Benchmark for hexagonal ZnIn2S4 (P63mc)

Band gap. Calculations give 0.20 eV with DFT-LDA, 1.08 eV with hybrid DFT (HSE06), 1.23 eV with HSE06+D3, 0.15 eV with rev-vdW-DF2, 0.54 eV with r²SCAN+rVV10, 0.56 eV with r²SCAN+D3(BJ), 0.11 eV with DFT (PBE), 0.54 eV with r²SCAN+D3(BJ)-ATM, 0.49 eV with DFT (r2SCAN), 0.18 eV with LDA (VWN), 0.18 eV with PBEsol+D3(BJ), 0.26 eV with PBE+D3(BJ), 1.24 eV with HSE06@PBE and 1.68 eV with PBEsol0. In the lab it is 2.4 eV (hexagonal, powder, UV-vis diffuse reflectance).

Lattice constant a. Calculations give 3.897 Å with rev-vdW-DF2, 3.883 Å with PBE+D3(BJ) and 3.873 Å with r²SCAN+D3(BJ). In the lab it is 3.85 Å (polytype IIb, 300 K).

Lattice constant c. Calculations give 24.62 Å with rev-vdW-DF2, 24.44 Å with r²SCAN+D3(BJ) and 24.35 Å with PBE+D3(BJ). Experiment gives 24.68 Å (diffraction).

Volume. Calculations give 22.74 Å³/atom with PET-OMat-S+D3(BJ) (machine-learned potential), 22.71 Å³/atom with PBE+D3(BJ), 21.65 Å³/atom with DFT-LDA, 22.1 Å³/atom with HSE06+D3, 23.13 Å³/atom with rev-vdW-DF2, 24.15 Å³/atom with DFT (PBE), 22.65 Å³/atom with PET-MAD-S 1.6+D3(BJ) (machine-learned potential), 23.85 Å³/atom with optB88-vdW, 21.7 Å³/atom with PET-OMAD-S+D3(BJ) (machine-learned potential), 22.72 Å³/atom with r²SCAN+rVV10, 25.02 Å³/atom with vdW-DF, 22.8 Å³/atom with r²SCAN+D3(BJ)-ATM and 22.68 Å³/atom with r²SCAN+D3(BJ). Experiment gives 22.63 Å³/atom (diffraction).